Crystal	Space group	Case	Theory	Remark	Volume [Å³/atom]	observed
Pd3Cr	I4/mmm	-1.6% (001) biaxial strain	SevenNet-l3i5 (machine-learned potential)	-	15	-
In4SiO8	C2/m	at 16 GPa	PET-OMAD-S (machine-learned potential)	-	11	-
IrRhSrGe2	I-4m2	+1% (110) biaxial strain	vdW-DF-cx	-	19	-
Bi2In4Ba	C2/m	-	PET-OMAD-S (machine-learned potential)	doubtful: it relaxed to a cell whose proportions differ from the given one's by over 8%	30	-
IrCoRu6	Pm-3	-	DFT (r2SCAN)	-	14	-
BAl3P2As2	Cmm2	-	DFT (LDA)	-	19	-
HfTiAg	I4mm	-	DFT (r2SCAN)	-	19	-
beta-Cr2N	P-31m	-	MS-B86bl	-	10	volume 9.97 Å³/atom (diffraction)
AuAgSn4	Fd-3m	-	DFT (r2SCAN)	-	25	-
Bi2CuAgBa	P4/nmm	-	r²SCAN+rVV10+SOC	-	27	-
Mo4GaTe4Se4	F-43m	+0.75% biaxial strain in the (001) plane	PET-OMat-S (machine-learned potential)	-	24	unstrained Mo4GaTe4Se4 (F-43m): volume 23.03 Å³/atom (diffraction)
CoYKCl6	P312	-	BEEF-vdW	-	30	-
Ir6ZrHfB	F-43m	+1.5% (001) biaxial strain	SevenNet-0 (machine-learned potential)	-	15	-
VZrCaSrO6	F-43m	-	DFT (r2SCAN)	-	13	-
C9H5N	P-1	-0.75% (001) biaxial strain	rVV10	-	11	unstrained C9H5N (P-1): volume 11.28 Å³/atom (120 K, diffraction)
CoTa8	I4/mmm	-2% (001) biaxial strain	r²SCAN+rVV10	-	17	-
Hf3Si	Cmcm	-	SevenNet-0 (machine-learned potential)	-	20	-
discandium carbide	P-3m1	-	hybrid DFT (HSE06)	-	18	-
Fe2CaSi2	I4/mmm	-	DFT-PBEsol	-	15	-
RhCs3F6	C2/m	-	DFT (r2SCAN)	-	21	-
CdZnTe2	R3m	-2% biaxial strain in the (0001) plane	bond-order (force field)	-	30	-
SnPdMgLi	F-43m	-	DFT-PBEsol	-	17	volume 16.54 Å³/atom (diffraction)
GaZn3Sr	I4mm	-	DFT-PBEsol	-	20	-
PtRu7W2	P3m1	-	DFT (r2SCAN)	-	14	-